{"compound": "ordered Ga0.25Al0.75Sb", "space_group": "No. 6", "method": "PET-OMAD-S (machine-learned potential)", "remark": "without LO-TO splitting", "highest zone-center phonon [cm⁻¹]": 313}
{"compound": "GeSb2Se4", "space_group": "No. 166", "system": "ε_[0001] = -1.5%, uniaxial", "method": "rVV10", "remark": "without LO-TO splitting", "highest zone-center phonon [cm⁻¹]": 192}
{"compound": "PbSi2", "space_group": "P2/m", "method": "r²SCAN", "remark": "without LO-TO splitting", "highest zone-center phonon [cm⁻¹]": 446}
{"compound": "Sn2ZrS2Se4", "space_group": "No. 156", "system": "ε_[0001] = +1.2%, uniaxial", "method": "r2SCAN+D3(BJ)", "remark": "without LO-TO splitting", "highest zone-center phonon [cm⁻¹]": 325}
{"compound": "TiV2Rh9", "space_group": "P-3m1", "method": "GGA-PBEsol", "remark": "without LO-TO splitting", "highest zone-center phonon [cm⁻¹]": 279}
{"compound": "Cd2Si3GeO10", "space_group": "No. 2", "method": "MACE-MPA-0 (machine-learned potential)", "remark": "without LO-TO splitting", "highest zone-center phonon [cm⁻¹]": 949}
{"compound": "SrCaAg2Cl6", "space_group": "No. 146", "method": "r²SCAN", "remark": "without LO-TO splitting", "highest zone-center phonon [cm⁻¹]": 233}
{"compound": "Ga4NAs2Sb", "space_group": "No. 121", "system": "under 1 GPa pressure", "method": "GGA-PBEsol", "remark": "without LO-TO splitting", "highest zone-center phonon [cm⁻¹]": 532}
{"compound": "AlZrC2", "space_group": "No. 123", "method": "SevenNet-0 (machine-learned potential)", "remark": "without LO-TO splitting", "highest zone-center phonon [cm⁻¹]": 725}
{"compound": "InCuS2", "space_group": "No. 160", "method": "r²SCAN", "remark": "without LO-TO splitting", "highest zone-center phonon [cm⁻¹]": 342, "experiment": "InCuS2 (I-42d): highest zone-centre phonon = 328 cm⁻¹ (infrared spectroscopy)"}
{"compound": "Mg2CaP2", "space_group": "No. 164", "system": "ε_[0001] = -3.6%, uniaxial", "method": "r²SCAN", "remark": "without LO-TO splitting", "highest zone-center phonon [cm⁻¹]": 328}
{"compound": "BiBa4SbO8", "space_group": "No. 65", "method": "GGA-PBEsol", "remark": "without LO-TO splitting", "highest zone-center phonon [cm⁻¹]": 674}
{"compound": "SnLiAs", "space_group": "No. 166", "system": "(10-10) in-plane biaxial strain of -3%", "method": "r²SCAN", "remark": "without LO-TO splitting", "highest zone-center phonon [cm⁻¹]": 361}
{"compound": "VGaFe2", "space_group": "No. 225", "system": "-2.25% (001) biaxial strain, out-of-plane dimension fixed", "method": "r²SCAN", "remark": "without LO-TO splitting", "highest zone-center phonon [cm⁻¹]": 345}
{"compound": "GaAlIn2P3As", "space_group": "No. 8", "method": "r²SCAN", "remark": "without LO-TO splitting", "highest zone-center phonon [cm⁻¹]": 398}
{"compound": "CdPb3STe3", "space_group": "No. 38", "method": "GGA-PBEsol", "remark": "without LO-TO splitting", "highest zone-center phonon [cm⁻¹]": 200}
{"compound": "GaIn2Cd3P3Se3", "space_group": "No. 8", "system": "(010) in-plane biaxial strain of +1.6%", "method": "HSE", "remark": "without LO-TO splitting", "highest zone-center phonon [cm⁻¹]": 341}
{"compound": "ZnNi2TiLa", "space_group": "No. 119", "method": "SevenNet-l3i5 (machine-learned potential)", "remark": "without LO-TO splitting", "highest zone-center phonon [cm⁻¹]": 211}
{"compound": "ordered Y2Se2.5S0.5", "space_group": "No. 2", "method": "GGA-PBEsol", "remark": "without LO-TO splitting", "highest zone-center phonon [cm⁻¹]": 261}
{"compound": "ZnHfAl", "space_group": "No. 107", "method": "HSE", "remark": "without LO-TO splitting", "highest zone-center phonon [cm⁻¹]": 262}
{"compound": "AuCuPd2V6", "space_group": "No. 38", "system": "-3% axial strain along [001] at fixed cross-section", "method": "SevenNet-0 (machine-learned potential)", "remark": "without LO-TO splitting", "highest zone-center phonon [cm⁻¹]": 332}
{"compound": "AgHS", "space_group": "Aem2", "method": "rVV10", "remark": "without LO-TO splitting", "highest zone-center phonon [cm⁻¹]": 2409}
{"compound": "rhombohedral TiBaO3", "system": "(11-20) in-plane biaxial strain of +0.8%", "method": "r²SCAN", "remark": "without LO-TO splitting", "highest zone-center phonon [cm⁻¹]": 551, "experiment": "unstrained TiBaO3 (R3m): highest zone-centre phonon = 522 cm⁻¹ (single crystal, Raman scattering)"}
{"compound": "Ni4Nb", "space_group": "No. 87", "method": "HSE", "remark": "without LO-TO splitting", "highest zone-center phonon [cm⁻¹]": 240}
{"compound": "Na2BrI", "space_group": "R-3m", "method": "HSE", "remark": "without LO-TO splitting", "highest zone-center phonon [cm⁻¹]": 178}
{"compound": "CuCoBaP2", "space_group": "No. 119", "method": "r²SCAN", "remark": "without LO-TO splitting", "highest zone-center phonon [cm⁻¹]": 341}
{"compound": "Li2RbCs3P2", "space_group": "No. 6", "method": "PET-MAD-S 1.6 (machine-learned potential)", "remark": "without LO-TO splitting", "highest zone-center phonon [cm⁻¹]": 517}
{"compound": "SnMn2S6", "space_group": "P-3m1", "method": "rVV10", "remark": "without LO-TO splitting", "highest zone-center phonon [cm⁻¹]": 359}
{"compound": "Ti3Co", "space_group": "P63/mmc", "method": "r²SCAN", "remark": "without LO-TO splitting", "highest zone-center phonon [cm⁻¹]": 339}
{"compound": "InScYN3", "space_group": "No. 156", "system": "(10-10) in-plane biaxial strain of -1.5%", "method": "GGA-PBEsol", "remark": "without LO-TO splitting", "highest zone-center phonon [cm⁻¹]": 601}
{"compound": "ScAl5N6", "space_group": "P31m", "method": "r²SCAN", "remark": "without LO-TO splitting", "highest zone-center phonon [cm⁻¹]": 772}
{"compound": "CaLaCdCu", "space_group": "F-43m", "method": "PET-OMAD-S (machine-learned potential)", "remark": "without LO-TO splitting", "highest zone-center phonon [cm⁻¹]": 169}